Computed values

We ran MACE-MPA-0 (machine-learned potential) on Ge on the Al site (site 3 of 3) in zirconium trialuminide in C2/m (1/24 substitution) and found that its substitution energy is 0.31 eV.

We ran LAK on BP in P-6m2 and found that its calculated band gap is 0.85 eV. Measurements on BP (F-43m) find a band gap of 2.0 eV (298 K).

We ran HSE06+D3(BJ) on the (10-10) surface of K2Pb2Si2O7 in P-3 (9.9 Å film) and found that its electron affinity is 1.13 eV.

When a (100) surface slab of titanium nickel silicide (TiNiSi2) (film thickness ~8 Å, plane indexed on the ordered lattice, Nb replacing the outermost Ti atoms) is calculated with RPBE, the density of states within about 0.2 eV of the Fermi level is 0.521 states/eV per atom.

When the neutral W vacancy in WTaS3Se in P3m1 (24-atom simulation cell) is calculated with PBE+D3(BJ), the density of states within about 0.4 eV of the Fermi level is 0.603 states/eV per atom.

We ran DFT-PBEsol on monoclinic AlGaO3 in C2/m and found that its calculated band gap is 3.31 eV. When AlGaO3 (alloy, R-3c) is measured, the band gap is 6.45 eV (film, XPS energy-loss onset).

When a neutral Mo-on-Nb antisite in NbMo2 intermetallic in P-3m1 (27-atom simulation cell) is calculated with DFT-r2SCAN, the mean outward shift of the defect site's first shell of neighbours is -0.020 Å and the largest shift of a host atom is 0.028 Å.

When Ag on the Hg site (site 1 of 4) in Hg4Se3Te in P3m1 (1/16 substitution) is calculated with DFT-r2SCAN, the lattice constant a is 4.408 Å, the lattice constant c is 14.61 Å, the mean distance from the doped site to its 4 nearest neighbours is 2.694 Å and the change in volume per atom is -1.044 %.

We ran PET-OMAD-S (machine-learned potential) on the (11-20) facet of ZrSiC2 in P3m1 (slab thickness = 6.6 Å) and found that its surface energy is 1.27 J/m2.

When a two-dimensional (2D) nanosheet of Hg2PBr in R3m (1 layer thick) is calculated with DFT (LDA), the cleavage energy is 0.23 J/m2.

We ran DFT (LDA) on a two-dimensional (2D) nanosheet of 3R-niobium disulfide (1 layer thick) and found that its work function is 6.34 eV.

When indium gallium aluminum arsenide (InGa2Al2As5) in R3m is calculated with PET-OMAD-S (machine-learned potential), the lowest optical phonon at the zone centre (negative if imaginary) is 35.98 cm⁻¹.

When Zr2CO in P4/mmm is calculated with DFT-PBE (remark: doubtful: it includes the strain energy of another functional's geometry), the formation energy is -1.73 eV/atom.

When lanthanum nickel tin oxide (La2NiSnO6) in P21/c is calculated with DFT-PBE, the lattice constant a is 5.655 Å, the lattice constant b is 5.821 Å, the lattice constant c is 9.808 Å, the density is 6.896 g/cm³, the mean distance to the nearest neighbour is 2.156 Å and the β of the conventional cell is 124.7 °.

When the neutral Cu vacancy in AlCu intermetallic in P4/mmm (32-atom simulation cell) is calculated with r2SCAN+rVV10, the density of states within about 0.4 eV of the Fermi level is 0.265 states/eV per atom.

When the (0001) surface of SiGe in R-3m (12.8 Å film, hydrogen-capped) is calculated with HSE06@PBE, the ionization potential is 4.90 eV.